Computed values

Calculations on BaSr2Zr3O9 in P4/mmm with DFT-PBEsol (remark: doubtful) yield a direction-averaged hole mass mh (harmonic mean) of 1.290 m_e.
Calculations on HfVO4 in I41md with DFT-PBE yield an average volume per atom of 11.4 Å³/atom.
Calculations on orthorhombic iron ditelluride ([010] axis strained uniaxially by -1%) with DFT-PBE yield an average volume per atom of 21.2 Å³/atom. Experimentally, unstrained FeTe2 (Pnnm) has a volume of 21.44 Å³/atom (diffraction).
Calculations on TiSiC2 in No. 156 with DFT-PBE (remark: doubtful) yield an electron effective mass of 0.93 m_e.
Calculations on Eu2Cu3Si5 in Ibam with PBE+U yield a total magnetic moment per atom of 1.39 μB per atom.
With DFT-PBE, we obtain for LiCrS2 in No. 12 a maximum site-projected spin moment of 2.532 μ_B. As measured, LiCrS2 (P-3m1) has an ordered moment of 2.26 μB (for Cr, powder neutron diffraction).
With DFT-PBEsol, we obtain for Mn2FeTe3 in No. 167 (-1.5% biaxial strain parallel to (0001)) (remark: doubtful) a strain-induced change in total energy of 3.509 meV per atom.
With MACE-MPA-0 (machine-learned potential), we obtain for ZrHfSe4 in No. 115 an average volume per atom of 24.2 Å³/atom.